First-principles data

Cu15BeB16PSe31 in P1 | r2SCANh | average volume per atom 16.7 Å³ per atom
AcAg35 in P-6m2 | r2SCAN | average volume per atom 18.0 Å³ per atom
Ca8Ti7TcO24 in P-1 | r2SCAN | average volume per atom 11.2 Å³ per atom
Zr3InC2 in P63/mmc | r2SCAN | average volume per atom 16.6 Å³ per atom
BaMg2Pt3 in P6/mmm | r2SCAN | average volume per atom 20.1 Å³ per atom
La2Hg5Sn3 in Cmmm | r2SCAN | average volume per atom 26.3 Å³ per atom
PbSb2O6-type SrSb2O6 in P-31m | r2SCAN | average volume per atom 14.5 Å³ per atom [lab value: volume 14.35 Å³/atom (294 K, diffraction)]
CoIrB4 in Pmm2 | r2SCAN | average volume per atom 8.6 Å³ per atom